AgBSe2 (P1); r2SCAN meta-GGA; computed widest DOS gap near the Fermi level EF: 1.589 eV; computed energy gap between occupied and unoccupied states: 1.589 eV
ferroelectric LiNbO3 (R3c), H substituting for O, 1 in 24; DD-r2SCANH (remark: doubtful); computed widest DOS gap near the Fermi level EF: 3.844 eV; total magnetic moment per cell: 1 Bohr magnetons; maximum site-projected spin moment: 0.292 Bohr magnetons [experiment: undoped LiNbO3 (R3c): optical gap = 3.85 eV (optical absorption)]
ScIn2N3 (Immm, no. 71), Cd dopant on an In site (Cd_In), on 1 of 10 sublattice sites; HSE06 hybrid DFT; computed widest DOS gap near the Fermi level EF: 1.839 eV; computed energy gap between occupied and unoccupied states: 0.000 eV
In5Al2As7 (I-4m2, no. 119), neutral As on the In site (As_In) (site 1 of 3), 28 atoms/cell; HSE06 hybrid DFT; computed widest DOS gap near the Fermi level EF: 0.494 eV; computed energy gap between occupied and unoccupied states: 0.494 eV
chalcopyrite CuAlS2 (I-42d), Sb substituting for S, 1 in 16; r2SCAN meta-GGA; computed widest DOS gap near the Fermi level EF: 1.242 eV; computed energy gap between occupied and unoccupied states: 0.000 eV [experiment: undoped CuAlS2 (chalcopyrite, I-42d): band gap = 3.5 eV (direct)]
ordered AlP0.375As0.25Sb0.375 (Cm, no. 8); AK13; computed widest DOS gap near the Fermi level EF: 1.731 eV; computed energy gap between occupied and unoccupied states: 1.731 eV
Sc3InO6 (R-3, no. 148); MS2; computed widest DOS gap near the Fermi level EF: 4.708 eV; computed energy gap between occupied and unoccupied states: 4.708 eV
BeZn2STe2 (P63mc), Se substituting for S, 1 in 8; HISS; computed widest DOS gap near the Fermi level EF: 1.891 eV; computed energy gap between occupied and unoccupied states: 1.891 eV
FeVO4 (I-4m2); DFT (PBEsol); computed widest DOS gap near the Fermi level EF: 1.089 eV; computed energy gap between occupied and unoccupied states: 1.089 eV [experiment: FeVO4 (P-1): optical gap = 2.1 eV]
WCl2Br2 (Immm), neutral Br vacancy (site 1 of 2), 30-atom cell; HSE06 hybrid DFT (remark: doubtful); computed widest DOS gap near the Fermi level EF: 0.709 eV; total magnetic moment per cell: 1 Bohr magnetons; maximum site-projected spin moment: 0.128 Bohr magnetons
silver carbonate (P2_1/m, no. 11), Se dopant on a C site (Se_C), on 1 of 6 sublattice sites; DD-r2SCANH; computed widest DOS gap near the Fermi level EF: 2.963 eV; computed energy gap between occupied and unoccupied states: 2.963 eV [experiment: undoped Ag2CO3 (monoclinic, P21/m): band gap = 2.5 eV]
YInAl2N4 (I-4, no. 82), neutral missing Al atom (v_Al) (site 1 of 2), 40 atoms/cell; HSEsol; computed widest DOS gap near the Fermi level EF: 0.780 eV; computed energy gap between occupied and unoccupied states: 0.761 eV; total magnetic moment per cell: 3 Bohr magnetons; maximum site-projected spin moment: 0.541 Bohr magnetons